Calculated properties

At the r2SCAN meta-GGA level, Ni7Pt (Fm-3m) shows a bulk modulus B of 206 GPa.
At the DFT (PBEsol) level, hexagonal PdTe shows a bulk modulus B of 117 GPa.
According to r2SCAN meta-GGA, Dy₃CuO (Cmcm) has a bulk modulus B of 86 GPa.
According to r2SCAN+rVV10, defect chalcopyrite CdAl2S4 (I-4) has a bulk modulus B of 46 GPa. Experiment gives it a bulk modulus of 44.6 GPa (powder, high-pressure X-ray diffraction).
At the r2SCAN meta-GGA level, Fe2Co3Al (P-3m1) shows a bulk modulus B of 207 GPa.
According to r2SCAN+rVV10, Ba₂Si₃O₈ (P2₁/c) has a bulk modulus B of 66 GPa.
According to r2SCAN+rVV10, SrGa₄O₇ (C2/c) has a bulk modulus B of 103 GPa.
According to r2SCAN meta-GGA, TaV₂C (C2/m) has a bulk modulus B of 223 GPa.
According to r2SCAN meta-GGA, Li₂SrMg₂ (R3̄m) has a bulk modulus B of 21 GPa.
At the r2SCAN+U level, LiVSiO₄ (Cmcm) shows a bulk modulus B of 158 GPa.
According to r2SCAN meta-GGA, Cs₄BaI₅ (R3̄m) has a bulk modulus B of 11 GPa.
According to r2SCAN+rVV10, La3ZnO (Cmcm) has a bulk modulus B of 58 GPa.
At the r2SCAN+rVV10 level, alpha-GaPO4 (P3121) shows a bulk modulus B of 45 GPa.
At the r2SCAN+U level, PdV₂O₆ (P1̄) shows a bulk modulus B of 38 GPa.
According to r2SCAN meta-GGA, LiAlTiO₄ (Imma) has a bulk modulus B of 153 GPa.
According to r2SCAN+D4, GeSiTe₃ (P2₁/c) has a bulk modulus B of 14 GPa.
According to r2SCAN meta-GGA, Ti10In3Sb3 (P-62m) has a bulk modulus B of 113 GPa.
At the r2SCAN meta-GGA level, PbLu2Se4 (Pnma) shows a bulk modulus B of 54 GPa.
At the r2SCAN meta-GGA level, Ti3Re (Immm) shows a bulk modulus B of 154 GPa.
According to r2SCAN+rVV10, Cs₂Se₅ (P2₁2₁2₁) has a bulk modulus B of 14 GPa.
At the r2SCAN meta-GGA level, YZr3Ir2 (Fd-3m) shows a bulk modulus B of 111 GPa.
At the r2SCAN meta-GGA level, ZrFe₃Si₂ (P6/mmm) shows a bulk modulus B of 157 GPa.
At the r2SCAN meta-GGA level, InAlSeS₂ (Cc) shows a bulk modulus B of 26 GPa.
According to r2SCAN+rVV10, Cs₂TiCl₆ (Fm3̄m) has a bulk modulus B of 16 GPa.